Q: What does TASK give for Rb2NaAuH6 in I4/mmm?
A: The direction-averaged hole mass m_h (harmonic mean) is 1.173 m_e.

Q: What does DFT (PBEsol) give for Ga6AlInAs7Sb in Cm (-1% uniaxial strain along [001]) (remark: doubtful: the gap is so narrow that the bands may be inverted)?
A: The m_e* is 0.03 m_e.

Task: estimate the DFT (PBEsol) result for NaBBr4 in Cmcm.
Answer: calculated lowest direct band-gap energy E_dir 4.395 eV

Task: estimate the MACE-MPA-0 (machine-learned potential) result for SrPtO3 in Imma.
Answer: cell volume per atom 13.1 Å^3/atom

Task: estimate the r2SCAN meta-GGA result for Ni6SiSb in P4/mmm.
Answer: cell volume per atom 11.5 Å^3/atom

Task: estimate the HSE06 hybrid DFT result for NaCaIrH6 in P42/mmc.
Answer: cell volume per atom 10.4 Å^3/atom

Task: estimate the r2SCAN meta-GGA result for ordered Sn2Ge0.5Si0.5C in Pm (at 2 GPa).
Answer: cell volume per atom 21.8 Å^3/atom

Task: estimate the r2SCAN+D4 result for xenon (Xe) in Im-3m (at 0.5 GPa).
Answer: photon energy at which the absorption coefficient reaches 10 μm⁻¹ 7.671 eV, optical reflectivity at a wavelength of 589 nm 4.749 %, real refractive index (589 nm) 1.557, imaginary part of the refractive index at 589 nm 0.000, real refractive index (193 nm) 1.809 and imaginary part of the refractive index at 193 nm 0.000
In experiments on Xe (solid, Fm-3m) at ambient pressure, the refractive index is 1.485 (at 589 nm, 80 K).

Task: estimate the HSE06 hybrid DFT result for NbMnGa in I4mm (on the lattice of VMnGa).
Answer: calculated energy band gap 0.00 eV

Task: estimate the r2SCANh result for Sr2Ag2SeTeF2 in Cmm2.
Answer: calculated energy band gap 2.15 eV

Q: What does HSE06 hybrid DFT give for Gd2WO6 in I-42m?
A: The calculated energy band gap is 5.22 eV.

Q: What does HSE06 hybrid DFT give for ordered Mg0.5Cd0.5TlF3 in P4/mmm (at 3 GPa)?
A: The calculated lowest direct band-gap energy E_dir is 5.112 eV.

Q: What does DFT-LDA give for W2Co3Cu in R-3m (on the lattice of Nb2Co3Cu)?
A: The calculated energy band gap is 0.00 eV.

Q: What does HSE06+D3(BJ) give for TaW3Se8 in P-6m2 (remark: doubtful: it includes the strain energy of another functional's geometry)?
A: The formation enthalpy is -0.68 eV atom⁻¹.

Task: estimate the LDA+U result for MgZnO2 in P3m1 (+3% uniaxial strain along [11-20], other dimensions held).
Answer: m_e* 0.27 m_e

Task: estimate the HSE06 hybrid DFT result for Cu2MnGeS4 in I-42m.
Answer: cell volume per atom 19.4 Å^3/atom

Q: What does r2SCAN meta-GGA give for SrCuO2 in Cmcm (at 5 GPa)?
A: The cell length a is 3.483 angstrom, the unit cell dimension b is 16.11 angstrom, the cell length c is 3.885 angstrom, the crystal density is 5.580 g/cm3, the mean nearest-neighbor separation is 2.028 angstrom and the minimum first-shell distance around Cu is 1.882 angstrom.
When SrCuO2 (Cmcm) is measured, a = 3.57, b = 16.32, c = 3.91 Å (300 K, on the paper's own axes). When SrCuO2 (Cmcm) at ambient pressure is measured, the density is 5.32 g/cm³ (single crystal, X-ray density).

Q: What does PET-OMat-S (machine-learned potential) give for Si3Ge6C in R3m (-1% uniaxial strain along [0001])?
A: The cell volume per atom is 20.2 Å^3/atom.

Q: What does HSE06 hybrid DFT give for ZnAt2 in I-42d?
A: The bulk modulus B is 6 GPa.

Q: What does r2SCAN meta-GGA give for HfFePb in Pnma (remark: doubtful: the average over energy may be far from the value at the Fermi level itself, and can even change the other way)?
A: The DOS near E_F (about ±0.4 eV) is 0.772 states/eV per atom.

Q: What does DFT (PBEsol) give for SrY3Mg4 in P4/mmm?
A: The bulk modulus B is 36 GPa.

Task: estimate the vdW-DF-cx result for Sc6Zn6SnGe2 in C2/m (remark: doubtful: it includes the strain energy of another functional's geometry).
Answer: formation enthalpy -0.47 eV atom⁻¹

Task: estimate the DFT-LDA result for NiAs-type palladium monotelluride.
Answer: DOS near E_F (about ±0.2 eV) 0.495 states/eV per atom and average electron speed at the Fermi level 5.972 10⁵ m/s

Task: estimate the r2SCAN+SOC result for HfRuGe in Pnma (+1% biaxial strain in the (100) plane).
Answer: DOS near E_F (about ±0.4 eV) 0.336 states/eV per atom